crystal, space group, system, theory, remark, result, experimental value
Sb3O7F, Cmmm, -, PBE, -, crystal density 6.018 g cm⁻³; mean nearest-neighbour (NN) spacing 1.984 angstrom; unit cell dimension a 6.507 angstrom; b-axis lattice constant 10.98 angstrom; unit-cell edge length c 3.833 angstrom; average Sb-site bond length (first coordination sphere) 2.041 angstrom, -
indium gallium aluminum phosphide (In2Ga2AlP5), Cm, +1% isotropic strain within the (010) plane, PBEsol, -, harmonic mean of the directional hole effective masses 0.211 m_e; strain energy E_s 2.078 meV atom⁻¹; mean biaxial stress (tension positive) 1.563 GPa, -
ZrSiO4, Cmmm, -, LDA, doubtful: it includes the strain energy of another functional's geometry, formation enthalpy -3.24 eV per atom, "ZrSiO4 (zircon, I41/amd): formation enthalpy = -2033.4 kJ/mol, or -3.5125 eV/atom (298 K)"
Ni-Fe compound Ni3Fe, Pmmn, "+3% (001) biaxial strain, out-of-plane dimension fixed", WC, -, magnetic moment per atom 1.20 μ_B/atom, unstrained Ni3Fe (Pm-3m): saturation moment per atom = 1.183 μB (magnetic induction)
Ni-Au compound NiAu, C2/m, -2% isotropic strain within the (100) plane, PBEsol, -, d_max from Ni to its first coordination shell 2.711 angstrom; ε_zz (z normal to the (100) plane) 2.122 %, -
KLaTi2O6, P4/mmm, -1.2% biaxial strain in the (001) plane, HSE06, -, computed bandgap energy 3.41 eV, -
Co2RuO4, Imma, +1% uniaxial strain along [010], PBE, -, volume per atom 10.2 Å3/atom, -
ordered Cd0.25Zn0.75Se, Cm, P = 12 GPa, LDA, -, volume per atom 20.2 Å3/atom, -